Computed values

| formula | space group | system | theory | volume [Å³ per atom] | observed |
|---|---|---|---|---|---|
| CrZn2Te3 | #44 | at 1.5 GPa | SevenNet-0 (machine-learned potential) | 28.9 | - |
| RuTiCN | #156 | - | DFT-r2SCAN | 10.0 | - |
| hexagonal dipraseodymium trioxide | - | - | DFT-PBE | 15.3 | Pr2O3 (P321): volume 15.40 Å³/atom (diffraction) |
| TaW5Mo2 | #6 | +1% biaxial strain in the (010) plane | DFT-PBEsol | 16.0 | - |
| GeCSe4 | C2/m | at 3 GPa | PET-OMat-S (machine-learned potential) | 23.4 | - |
| TiRh | P-6m2 | - | PET-MAD-S 1.6 (machine-learned potential) | 15.0 | TiRh (P4/mmm): volume 14.60 Å³/atom (diffraction) |
| SnGeSi4N8 | #6 | - | DFT-PBE | 12.0 | - |
| GeSi2N4 | #6 | +1.5% biaxial strain in the (100) plane | GFN1-xTB (tight binding) | 12.0 | - |
| PbTi2SiO8 | #156 | at 2 GPa | DFT-r2SCAN | 23.7 | - |
| Mg2Cd4ZnS7 | #166 | -1% biaxial strain in the (0001) plane | DFT-PBE | 19.1 | - |
| orthorhombic dicobalt phosphide | - | - | SevenNet-0 (machine-learned potential) | 10.6 | volume 10.92 Å³/atom (diffraction) |
| TaSbO | #14 | - | MACE-MPA-0 (machine-learned potential) | 18.2 | - |
| AgCuCd2 | #123 | - | DFT-PBE | 17.9 | - |
| aluminum orthoniobate (AlNbO4) | #60 | +2.4% biaxial strain in the (001) plane | SevenNet-0 (machine-learned potential) | 10.6 | - |
| SnZnSeTe | Pm | - | PET-OMat-S (machine-learned potential) | 31.1 | - |
| SnSi4C5 | #156 | - | DFT-PBEsol | 11.4 | - |
| Cu3Mn | Pmmm | +1.5% biaxial strain in the (001) plane | DFT-PBEsol | 12.0 | - |
| bismuth orthotantalate (BiTaO4) | #141 | - | PW91 | 16.2 | BiTaO4 (Pnna): volume 13.72 Å³/atom (diffraction) |
| TaNbS5 | #107 | at 3 GPa | DFT-PBEsol | 31.7 | - |
| CaSb2TiS6 | #146 | - | DFT-PBEsol | 22.9 | - |
| TeMoO6 | P4/mmm | at 10 GPa | DFT-PBE | 13.1 | - |
| In2NAs | R3m | - | DFT-PBEsol | 21.3 | - |
| titanium(II) chloride (TiCl2) | #164 | - | DFT (LDA) | 17.8 | - |
| NbMoN2 | #164 | -1.2% biaxial strain in the (10-10) plane | PET-MAD-S 1.6 (machine-learned potential) | 10.3 | - |
| nickelous oxide (NiO) | #166 | +1.2% uniaxial strain along [0001] | MACE-MPA-0 (machine-learned potential) | 9.6 | unstrained NiO (Fm-3m): volume 9.12 Å³/atom (diffraction) |
| MnAs4 | #2 | - | PET-OMat-S (machine-learned potential) | 18.4 | - |
| MgZnO2 | Cmmm | +1.6% biaxial strain in the (001) plane | rigid-ion Morse (force field) | 12.6 | - |
| HfTiN2 | #123 | -1.5% biaxial strain in the (001) plane | DFT-PBEsol | 10.2 | - |
| Ta3Hf4ZrSi8 | #25 | - | DFT-PBE | 17.0 | - |
| Al3P2As | #25 | - | DFT-PBE | 21.7 | - |
| MgSnO2 | P4mm | - | vdW-DF2 | 19.8 | - |
| HgZnS2 | #123 | - | DFT-PBEsol | 18.3 | - |